At the BEEF-vdW level, intermetallic Ti2RuAu (space group P4/mmm, No. 123) (remark: doubtful: it includes the strain energy of another functional's geometry) shows a formation energy from the elements of -0.47 eV/atom.

According to r²SCAN, HfTiVSe6 (hafnium titanium vanadium selenide) (space group Cm, No. 8) has a net spin moment of 0.14 Bohr magnetons per atom.

At the r2SCAN+rVV10 level, Ta substituting for Nb (next to 6 S) in Nb2Pt3S6Se4 (space group P3m1) (1 in 6) shows a cell length a of 3.538 Å, a ⟨d⟩ from the doped site to its 6 NNs of 2.487 Å and a change in average atomic volume of 0.377 %.

At the TASK level, chalcopyrite CdGeAs2 (space group I-42d) shows a calculated widest band gap in the vicinity of the Fermi level of 0.529 eV and a calculated occupied-unoccupied gap of 0.529 eV. In the lab, it shows a band gap of 0.57 eV.